{"formula": "Sc2Rh4ZnAl", "sg": "#123", "xc": "MACE-MPA-0 (machine-learned potential)", "shear modulus (Hill average) [GPa]": 74.48, "Young's modulus (Hill average) [GPa]": 194.1, "elastic constant C11 [GPa]": 271.1, "elastic constant C12 [GPa]": 96.85, "elastic constant C13 [GPa]": 126.2, "elastic constant C33 [GPa]": 239.5}
{"formula": "PbMgSeTe", "sg": "#31", "xc": "DFT (LDA)", "remark": "doubtful: it includes the strain energy of another functional's geometry", "energy of formation [eV per atom]": -0.7}
{"formula": "RbBe4As3", "sg": "#123", "xc": "DFT-HSE06", "mean electron mass [electron masses]": 0.37}
{"formula": "LaPt2Ni", "sg": "P4/mmm", "xc": "PET-OMat-S (machine-learned potential)", "remark": "without LO-TO splitting", "top optical phonon [cm⁻¹]": 165}
{"formula": "CrPt5", "sg": "#6", "case": "+2.4% axial strain along [010] at fixed cross-section", "xc": "HSE03", "density of states within about 0.4 eV of the Fermi level [states/eV per atom]": 0.661, "largest spin moment on one atom [μB]": 3.489, "energy relative to the unstrained cell [meV/atom]": 10.50, "uniaxial stress, positive in tension [GPa]": 8.868}
{"formula": "YAgAl", "sg": "#187", "xc": "PET-OMat-S (machine-learned potential)", "remark": "without LO-TO splitting", "top optical phonon [cm⁻¹]": 268}
{"formula": "Y3Tl", "sg": "#221", "case": "biaxially strained by -1.5% in the (111) plane", "xc": "DFT-r2SCAN", "computed band gap [eV]": 0.0}
{"formula": "In3Al2N2Sb3", "sg": "R3m", "xc": "DFT-PBEsol", "energy of formation [eV per atom]": 0.1}
{"formula": "C4N5S3", "sg": "P-1", "case": "at 4.5 GPa", "xc": "HSE06+D3(BJ)", "volume [Å³ per atom]": 11, "experimental value": "C4N5S3 (P-1) at ambient pressure: volume = 14.26 Å³/atom (293 K, diffraction)"}
{"formula": "VCo2Pb", "sg": "#225", "xc": "WC", "net moment [μB per atom]": 0.7}
{"formula": "Sn2Si5C", "sg": "#156", "xc": "MACE-MPA-0 (machine-learned potential)", "remark": "without LO-TO splitting", "top optical phonon [cm⁻¹]": 695}
{"formula": "CrSi2-type TaGe2", "xc": "DFT-r2SCAN", "lattice constant a [Å]": 4.971, "lattice constant c [Å]": 6.742, "density [g/cm³]": 11.26, "mean distance to the nearest neighbour [Å]": 2.659, "shortest distance from Ta to another atom [Å]": 2.674, "experimental value": "a = 4.96, c = 6.75 Å (C40), density = 11.28 g/cm³ (CrSi2 type, pycnometric)"}
{"formula": "ordered AuInS1.5Te0.5", "sg": "#5", "xc": "AM05", "volume [Å³ per atom]": 25}
{"formula": "C12H14Cl4N4O2Pt", "sg": "#2", "case": "P = 4.5 GPa", "xc": "GLLB-SC", "computed smallest direct gap [eV]": 3.177}
{"formula": "C7H11NO5", "sg": "P-1", "case": "+2% uniaxial strain along [010]", "xc": "HSE06+D3(BJ)", "volume [Å³ per atom]": 9, "experimental value": "unstrained C7H11NO5 (P-1): volume = 9.05 Å³/atom (295 K, diffraction)"}
{"formula": "Ba2LuTaO6", "sg": "#123", "xc": "DFT-r2SCAN", "volume [Å³ per atom]": 15}